La2InGe [Fm-3m, no. 225] was studied in rMS-RPBEl, where its ΔHf equals -0.57 eV atom⁻¹.
MnFe2Ni [R-3m, no. 166] was studied in optB88-vdW (remark: doubtful: it includes the strain energy of another functional's geometry), where its ΔHf equals 0.19 eV atom⁻¹.
Al4PAsSb2 [Cm, no. 8] was studied in TM, where its ΔHf equals -0.19 eV atom⁻¹.
Within HSE06, MgMo2S4 [Fd-3m, no. 227] is found to have a ΔHf of -0.61 eV atom⁻¹.
Within MACE-MPA-0 (machine-learned potential), In3GaAl2Sb6 [Cm, no. 8] is found to have a ΔHf of -0.14 eV atom⁻¹.
Within HSE06, Cd2HgZnSe4 [Cm] is found to have a ΔHf of -0.67 eV atom⁻¹.
CuCd2AlS4 [I-4, no. 82] was studied in PET-OMAD-S (machine-learned potential), where its ΔHf equals -0.73 eV atom⁻¹.
BaMg2S3 [Immm, no. 71] was studied in PBEsol, where its ΔHf equals -1.68 eV atom⁻¹.
Within optB86b-vdW, Sr2FeO2Cl2 [I4/mmm, no. 139] (remark: doubtful: it includes the strain energy of another functional's geometry) is found to have a ΔHf of -2.39 eV atom⁻¹.
Within HSE06, ordered InP0.75As0.25 [P3m1, no. 156] (remark: doubtful: it includes the strain energy of another functional's geometry) is found to have a ΔHf of -0.33 eV atom⁻¹.
Within LDA, antimony oxybromide [P4/nmm, no. 129] (remark: doubtful: it includes the strain energy of another functional's geometry) is found to have a ΔHf of -1.34 eV atom⁻¹.
AgAu3Sn [Cm] was studied in PBEsol, where its ΔHf equals -0.08 eV atom⁻¹.
PdRh3 [P-6m2, no. 187] was studied in PET-OMat-S (machine-learned potential), where its ΔHf equals 0.07 eV atom⁻¹.
Within r2SCAN, Cu2GaAlSe2S2 [P1, no. 1] is found to have a ΔHf of -0.76 eV atom⁻¹.
Within PET-OMat-S (machine-learned potential), Cs2Na3LiSbAs [Pm] is found to have a ΔHf of -0.42 eV atom⁻¹.
BeZnTe2 [Pmc21] was studied in r²SCAN+rVV10 (remark: doubtful: it includes the strain energy of another functional's geometry), where its ΔHf equals -0.48 eV atom⁻¹.
zinc diarsenide [I4_122, no. 98] was studied in PET-OMAD-S (machine-learned potential), where its ΔHf equals -0.06 eV atom⁻¹. In experiments on ZnAs2 (P21/c), the formation enthalpy is -73.61 kJ/mol, or -0.2543 eV/atom (emf of a molten-salt cell).
Within r2SCAN, ordered Cd0.5Hg0.5Se [P4/mmm, no. 123] is found to have a ΔHf of -0.38 eV atom⁻¹.
Within PBEsol, CaLaZn2As2 [P-3m1, no. 164] is found to have a ΔHf of -0.75 eV atom⁻¹.
Within rVV10, YBiS2Se [P2/m, no. 10] is found to have a ΔHf of -1.24 eV atom⁻¹.
Within r²SCAN+D3(BJ)-ATM, YIn4P5 [I-4m2] is found to have a ΔHf of -0.52 eV atom⁻¹.
Within AM05, Zr4PdPtSi4 [C2/m] (remark: doubtful: it includes the strain energy of another functional's geometry) is found to have a ΔHf of -1.09 eV atom⁻¹.
TaNb3Co4Si4 [P-43m, no. 215] was studied in PBEsol, where its ΔHf equals -0.70 eV atom⁻¹.
Within RPA@r²SCAN, ScLiO2 [P6_3/mmc, no. 194] is found to have a ΔHf of -3.10 eV atom⁻¹.
Within MACE-MPA-0 (machine-learned potential), Mg2Hg2S2SeTe [Cm, no. 8] is found to have a ΔHf of -0.67 eV atom⁻¹.
Sc2NiAl [Pmm2, no. 25] was studied in optB86b-vdW, where its ΔHf equals -0.45 eV atom⁻¹.
Within HSE06, NbPdS2 [R-3m] is found to have a ΔHf of -0.87 eV atom⁻¹.
Within PBEsol, BaCaGa [I4mm] is found to have a ΔHf of -0.29 eV atom⁻¹.
Within LDA, Mn2FePb [F-43m, no. 216] (remark: not the ground state; doubtful: it includes the strain energy of another functional's geometry) is found to have a ΔHf of 0.80 eV atom⁻¹.
Within PBEsol, Cu7Si [Fm-3m, no. 225] is found to have a ΔHf of -0.07 eV atom⁻¹.
Within MS-B86bl, CaMg2S3 [Immm] is found to have a ΔHf of -1.65 eV atom⁻¹.
RbBrCl2 [R-3m] was studied in vdW-DF-cx, where its ΔHf equals -1.40 eV atom⁻¹. In the lab, RbBrCl2 (phase not stated) shows a formation enthalpy of -116.2 kcal/mol (298 K).